Simulation summary

compound	symmetry	system	functional	remark	result	experiment
CoCl2 (cobalt dichloride)	-	ultrathin sheet, under an in-plane biaxial strain of +2.4%	DFT-PBEsol	-	largest atomic spin magnetic moment 2.534 μB	-
V3CuP4O16	#6	-	PBE+U	-	largest atomic spin magnetic moment 1.910 μB	-
AgInV2O6	P4/mmm	at 16 GPa	DFT-r2SCAN	doubtful	largest atomic spin magnetic moment 0.701 μB	-
Ni20Ga3B6	#225	-	DFT-PBE	-	largest atomic spin magnetic moment 0.000 μB	-
Co2S2O9	Fdd2	-	DFT-r2SCAN	-	largest atomic spin magnetic moment 1.140 μB	-
NaCl-type neodymium(II) oxide	-	-	DFT-HSE06	-	largest atomic spin magnetic moment 3.106 μB	-
PtNi4Cu5	P4/mmm	-	DFT-PBEsol	-	largest atomic spin magnetic moment 0.252 μB	-
KNaFeF4	#107	-	PBE0	-	largest atomic spin magnetic moment 3.390 μB	-
perovskite potassium trifluoronickelate	-	under biaxial strain of +3% in the (001) plane, other dimensions fixed	DFT-HSE06	-	largest atomic spin magnetic moment 1.763 μB	unstrained KNiF3 (perovskite, Pm-3m): ordered moment = 2.2 μB (for Ni)
MnCo3PbGa3	R3	+2% biaxial strain in the (0001) plane, other dimensions held	PW91	-	largest atomic spin magnetic moment 3.142 μB	-
La2TiVO6	#225	-	DFT-r2SCAN	doubtful: two programs disagree under PBEsol	largest atomic spin magnetic moment 2.109 μB	-
Mn2SeTe	#115	using the Cd2SeTe cell parameters	DFT-PBE	-	largest atomic spin magnetic moment 4.297 μB	-
BaMnSb2	#139	[110] axis strained uniaxially by +0.75%	DFT-PBE	-	largest atomic spin magnetic moment 3.776 μB; elastic strain energy 0.402 meV per atom; tension-positive uniaxial stress 0.518 GPa	BaMnSb2 (I4/mmm): ordered moment = 3.95 μB (for Mn, at 4 K, by neutron diffraction, on a single crystal)
MnSbSe2I	#12	FM	mBJ	-	largest atomic spin magnetic moment 4.317 μB	-
HfTi2VO8	#3	[010] axis strained uniaxially by +2%	DFT-PBE	-	largest atomic spin magnetic moment 0.884 μB	-
Co3SiO5	Pmn21	-	DFT-r2SCAN	-	largest atomic spin magnetic moment 2.660 μB	-
MgY2Fe2	#127	-	DFT-PBE	-	largest atomic spin magnetic moment 2.060 μB	-
Pb2TiRuO6	#25	under biaxial strain of -1.6% in the (001) plane	DFT-r2SCAN	-	largest atomic spin magnetic moment 1.084 μB	-
NiCoIn	P63/mmc	at 16 GPa	DFT-PBE	doubtful	largest atomic spin magnetic moment 0.131 μB	-
EuInAl3	Imma	-	PBE+U	-	largest atomic spin magnetic moment 6.700 μB	-
ScBi2FeO6	#146	under biaxial strain of +2% in the (0001) plane	DFT-HSE06	-	largest atomic spin magnetic moment 4.202 μB	-
LaCo8Si5	#140	-	DFT-PBE	-	largest atomic spin magnetic moment 0.560 μB	-
CrCoCl3Br3	R3	-	rev-vdW-DF2	-	largest atomic spin magnetic moment 2.804 μB	-
Na8Cu3V2O10	#8	-	PBE+U	-	largest atomic spin magnetic moment 1.790 μB	-
MnZnS2	#8	under biaxial strain of -0.5% in the (001) plane	r2SCAN+rVV10	-	largest atomic spin magnetic moment 4.074 μB	-
LiSr2Co3O6	#69	-	PBE+U	-	largest atomic spin magnetic moment 1.560 μB	-
Rb3CrSi2O7	#15	-	PBE+U	-	largest atomic spin magnetic moment 2.920 μB	-
Ag2Mn3BiO8	#166	-	DFT-r2SCAN	-	largest atomic spin magnetic moment 3.330 μB	-
Pb2AsVO6	#123	-	DFT-HSE06	-	largest atomic spin magnetic moment 1.143 μB	-
BaMnAsCl	Cm	-	rev-vdW-DF2	-	largest atomic spin magnetic moment 4.010 μB	-
KNi2F6	C2/c	-	DFT-r2SCAN	-	largest atomic spin magnetic moment 2.110 μB	-
KLaFeTaO6	#216	-	DFT-PBE	-	largest atomic spin magnetic moment 4.137 μB	-